At the DSH level, C10H8As3O6Ta (space group C2) shows a calculated Eg^dir of 3.769 eV.
At the HSE level, cubic CsSbN₂ (space group Fd-3m) (at a pressure of 2 GPa) shows a calculated Eg^dir of 1.686 eV.
At the r²SCAN level, trigonal Sn₃Sc₂Se₆ (space group P-31m) shows a calculated Eg^dir of 0.921 eV.
At the LDA+SOC level, body-centered cubic Ar shows a calculated Eg^dir of 8.036 eV. Experiment gives Ar (solid, Fm-3m) a band gap of 14.16 eV (4.2 K, exciton absorption series limit).
At the r²SCAN level, monoclinic Al₅GaPAs₂Sb₃ (space group Cm) shows a calculated Eg^dir of 1.057 eV.
According to rSCAN, cubic Ti₄IrRh₃As₄ (space group P-43m) (in the unit cell of Hf₄IrRh₃As₄) has a calculated Eg^dir of 1.006 eV.
According to HSE, orthorhombic NaNCO (space group Cmcm) has a calculated Eg^dir of 6.318 eV.
According to HSE, orthorhombic Cu₂ZnSnSe₄ (space group Pmn2₁) has a calculated Eg^dir of 0.717 eV. When Cu2ZnSnSe4 (tetragonal (kesterite or stannite), I-4) is measured, the band gap is 0.95 eV (300 K, spectroscopic ellipsometry).
At the HSE06+D3(BJ) level, triclinic C₁₄H₁₄N₄O₆ (space group P-1) shows a calculated Eg^dir of 3.534 eV.
According to HSE, monoclinic Cs₄ZnCdSb₂H₂ (space group Pm) (+1% uniaxial strain parallel to [001]) has a calculated Eg^dir of 1.889 eV.
At the HSE06+D3 level, cubic He (space group Fm-3m) (at a pressure of 4.5 GPa) shows a calculated Eg^dir of 21.88 eV.
According to rev-vdW-DF2, Ga2SeS (space group Cm) (remark: doubtful: it relaxed to a cell whose proportions differ from the given one's by over 8%) has a calculated Eg^dir of 1.557 eV.
According to HSE06+D3, orthorhombic Ge₂H₆O₂Se (space group Cmcm) (in the unit cell of Ge₂H₆O₂S) has a calculated Eg^dir of 3.876 eV and an orientationally averaged effective hole mass (harmonic average) of 1.359 m₀.
At the HSE level, rhombohedral NaAg₂AlCl₆ (space group R3) shows a calculated Eg^dir of 4.423 eV.
At the LDA level, C2H9N4O4P (space group Cc) shows a calculated Eg^dir of 4.885 eV.
According to HSE, rhombohedral CdZnSSe (space group R3m) (+1.12% [1-100]/[0001] shear strain) has a calculated Eg^dir of 1.798 eV. Experimentally, Cd0.5Zn0.5S0.5Se0.5 (wurtzite, P63mc) has a band gap of 2.45 eV (film, 300 K, optical transmission).
According to HSE06@PBE, orthorhombic CsPbBr₃ (ε_biax = -1.5% in the (010) plane) has a calculated Eg^dir of 3.744 eV.
According to DD-RSH-CAM, triclinic C₂₂H₁₀Cl₄N₂ (space group P-1) (at a pressure of 2 GPa) has a calculated Eg^dir of 2.849 eV.
According to PBE0, Hg2BeSeTe2 (space group P3m1) has a calculated Eg^dir of 1.060 eV.
At the HSEsol level, 1T-HfS₂ shows a calculated Eg^dir of 2.750 eV.
At the HSE level, double perovskite NaLa₂TaO₆ (+4.5% [010]/[001] shear strain) shows a calculated Eg^dir of 5.832 eV, a strain energy of 5.803 meV per atom and a shearing stress of 2.956 GPa.
According to HSE06+D3(BJ), trigonal TiW₂S₈ (space group P-3m1) has a calculated Eg^dir of 0.793 eV.
At the HSE level, tetragonal ZnWO₄ (space group I4₁/a) shows a calculated Eg^dir of 3.578 eV.
According to evGW@r2SCAN, trigonal ordered Sn₀.₂Si₀.₈C (space group P3m1) has a calculated Eg^dir of 3.428 eV.